Computed values

Calculations on LaNiZnGe2 (I-4m2, no. 119) (at the lattice parameters of LaPdZnGe2) with rSCAN yield a density of states N(E) averaged over approximately EF ± 0.2 eV of 0.303 states/eV per atom. With r2SCAN meta-GGA, we obtain for NaFeO3 (R-3c, no. 167) (remark: not the ground state) a compression modulus of 168 GPa. With LDA (VWN), we obtain for vanadium diantimonide (I4/mcm, no. 140) a density of states N(E) averaged over approximately EF ± 0.2 eV of 0.901 states/eV per atom. Calculations on Y4In3GaSe2 (Pm, no. 6) with r2SCAN meta-GGA yield an atomic volume of 25 Å^3/atom. Calculations on TaB2F8 (C2/m) with DFT-LDA (remark: doubtful: a missing or small moment may come from starting with too little spin, or none) yield a density of states N(E) averaged over approximately EF ± 0.4 eV of 0.609 states/eV per atom. Calculations on TiPdRhGa (I-4m2, no. 119) with r2SCAN meta-GGA yield an enthalpy of formation of -0.8 eV per atom. With r2SCAN meta-GGA, we obtain for FeNi2Te4 (C2/m) (+2% biaxial strain in the (001) plane) an atomic volume of 20 Å^3/atom. With HSE06 hybrid DFT, we obtain for Be2SnGeP4 (I-4, no. 82) (-0.5% biaxial strain parallel to (001)) (remark: without LO-TO splitting) an ω_max(Γ) of 615 cm-1. With DFT (PBEsol), we obtain for LiTaN2 (R-3m) an ε(0) of 128. With DFT (PBEsol), we obtain for CuNiO2 (C2/m) a minimum optical phonon frequency ω_min at the Γ point (imaginary modes negative) of 125.2 cm-1. Calculations on Ba2GaVO6 (Fm-3m, no. 225) with r2SCAN meta-GGA yield a minimum optical phonon frequency ω_min at the Γ point (imaginary modes negative) of 86.72 cm-1. Calculations on NaLiAl2Se4 (I-4, no. 82) with DFT (PBEsol) (remark: without LO-TO splitting) yield an ω_max(Γ) of 373 cm-1. Calculations on CaIrMnSi2 (I-4m2) with HSE06 hybrid DFT (remark: without LO-TO splitting) yield an ω_max(Γ) of 386 cm-1. Calculations on LiCaScF6 (P-6, no. 174) with DFT-LDA (remark: doubtful: it includes the strain energy of another functional's geometry) yield an enthalpy of formation of -3.9 eV per atom. With DD-RSH-CAM+SOC, we obtain for K2TeSOF4 (Cm) (on the lattice of Rb2TeSOF4) a theoretical lowest direct band-gap energy E_dir of 5.967 eV. Calculations on ZnYScAl (F-43m) with HSE06 hybrid DFT yield an atomic volume of 21 Å^3/atom. Calculations on chalcopyrite ZnGeP2 (I-42d) with HLE17 yield a theoretical VBM–CBM gap of 1.7 eV. Experiment gives ZnGeP2 (I-42d) a band gap of 2.0 eV (single crystal, absorption edge and electroreflectance). Calculations on TiNbMn4 (F-43m, no. 216) with DFT (PBEsol) yield an atomic volume of 12 Å^3/atom. Calculations on ordered Mg0.75Zn0.25O (Pmm2, no. 25) (at p = 4 GPa) with PET-OMat-S (machine-learned potential) yield an average lattice thermal conductivity at 300 K of 26.10 W/m-K and a directionally averaged lattice thermal conductivity at 300 K without isotope scattering of 27.09 W/m-K. With HSE06 hybrid DFT, we obtain for stannite-type Cu2HgSnTe4 a theoretical lowest direct band-gap energy E_dir of 0.361 eV. With r2SCAN meta-GGA, we obtain for ordered Sc0.5Al0.5N (P-4m2, no. 115) (+2% biaxial strain parallel to (001)) a total energy per atom referenced to zero strain of 5.377 meV atom⁻¹ and an average in-plane stress (tensile positive) of 3.400 GPa. Calculations on Be3HgS4 (P-43m, no. 215) with HSE06 hybrid DFT yield a theoretical VBM–CBM gap of 3.3 eV. Calculations on zinc aluminum telluride (Fd-3m, no. 227) with DFT-LDA yield an atomic volume of 26 Å^3/atom. With HISS, we obtain for WIrNiSi3 (Pmm2) a theoretical VBM–CBM gap of 0.0 eV. With r2SCAN meta-GGA, we obtain for Ga5PAsSb3 (R3m, no. 160) (+1.6% (10-10) biaxial strain, out-of-plane dimension fixed) a ⟨dNN⟩ of 2.527 Å, a shortest P–X distance (X in the first shell) of 2.386 Å and a longest P–neighbour distance in the first coordination sphere of 2.541 Å. With v2-sregTM, we obtain for TiIrCu (Cmcm, no. 63) (at p = 5 GPa) a density of states N(E) averaged over approximately EF ± 0.2 eV of 0.360 states/eV per atom. With PET-OMAD-S+D3(BJ) (machine-learned potential), we obtain for ordered Mg0.5Hg0.5S (R3m, no. 160) an enthalpy of formation of -0.9 eV per atom. With BEEF-vdW, we obtain for Y2ZnIn (I4/mmm, no. 139) a theoretical VBM–CBM gap of 0.0 eV. With SCAN0, we obtain for NaCaLaBr6 (P3, no. 143) (-0.75% biaxial strain parallel to (11-20)) a theoretical VBM–CBM gap of 6.0 eV. Calculations on LiRbNa2S2 (P4mm, no. 99) with r2SCAN meta-GGA yield an atomic volume of 25 Å^3/atom. With r2SCAN meta-GGA, we obtain for Na2CdZn3AlGaS8 (P1, no. 1) an atomic volume of 22 Å^3/atom. Calculations on CdGa (P-6m2, no. 187) (at the lattice parameters of MgGa) with WC yield a density of states N(E) averaged over approximately EF ± 0.2 eV of 0.393 states/eV per atom, a ħω_p (directional average) of 10.38 eV, an intraband plasma energy for polarisation parallel to the basal plane of 10.24 eV, a ħω_p,c of 10.65 eV, a ⟨ρλ⟩ (orientational average) of 6.623 10⁻¹⁶ Ω m² and an in-plane ρ0 × λ (⊥ c) of 6.763 10⁻¹⁶ Ω m².